Computed values

Compound & Space group & Case & Functional & Result & measured \\
\hline
Mg2CdZnTeSO2 & Pm & - & DFT (PBEsol) & B$_0$ 41 GPa & - \\
Sr$_2$TlAsI$_2$ & P$\bar{6}$m2 & neutral As vacancy ($\mathrm{V_{As}}$), biaxial ε$_∥$ = +0.75%, (0001) plane in the ordered lattice's basis, cell size 24 atoms & DFT (PBE) & average outward displacement of the defect's nearest neighbors 0.253 angstrom; largest displacement of a host atom 0.651 angstrom & - \\
ZrTiO4 & P2/c & (001) surface, 5.2 Å film & DFT (PBE) & surface formation energy 0.9 J m⁻² & - \\
Sc$_2$Ni$_2$Sn & P4/mbm & - & DFT (PBE) & lattice parameter a 7.115 angstrom; unit cell dimension c 3.403 angstrom; mass density 6.285 g cm⁻³; mean nearest-neighbor separation 2.630 angstrom; separation of the closest pair of atoms 2.480 angstrom & a = 7.093, c = 3.38 Å (diffraction) \\